1. Ag4In (space group P-6m2), +2.4% biaxial strain in the (0001) plane: r²SCAN calculated bandgap 0.00 eV
2. AlCu (space group R-3m), on the lattice of PtCu: PBEsol calculated bandgap 0.00 eV [experimental value: unstrained AlCu (C2/m): band gap 0 eV (metallic, no gap)]
3. Zr3Si3N8 (space group P-6), +1.6% biaxial strain in the (0001) plane, other dimensions held: HSE06@PBE calculated bandgap 3.33 eV
4. Sc2Ge2Se5 (space group P-3m1): vdW-DF-cx calculated bandgap 0.89 eV
5. rhombohedral KNbO3 (space group R3m): HSE06@PBE calculated bandgap 3.99 eV
6. SnGeSe2 (space group Pmc2_1): GW (G₀W₀@PBE) calculated bandgap 0.90 eV
7. WMoSe3Te (space group P3m1), +2% biaxial strain in the (0001) plane: HSE06 calculated bandgap 0.31 eV
8. CaTiO3 (space group Pm-3m): GW (G₀W₀@PBE) calculated bandgap 3.35 eV [experimental value: CaTiO3 (Pnma): band gap 3.4 eV (single crystal)]
9. CrO3 (space group Ama2): PBE calculated bandgap 1.92 eV [experimental value: optical gap 2.0 eV]
10. alpha-Ga2O3, -0.5% biaxial strain in the (0001) plane: LDA calculated bandgap 2.25 eV [experimental value: unstrained Ga2O3 (α, corundum, R-3c): band gap 5.1 eV]
11. cubic HfO2 (space group Fm-3m): PBE0@PBE calculated bandgap 6.24 eV [experimental value: HfO2 (phase not stated): band gap 5.6 eV (approximate, gate dielectric)]
12. Ba2LaSbO6 (space group C2/m): HSE06@PBE calculated bandgap 5.91 eV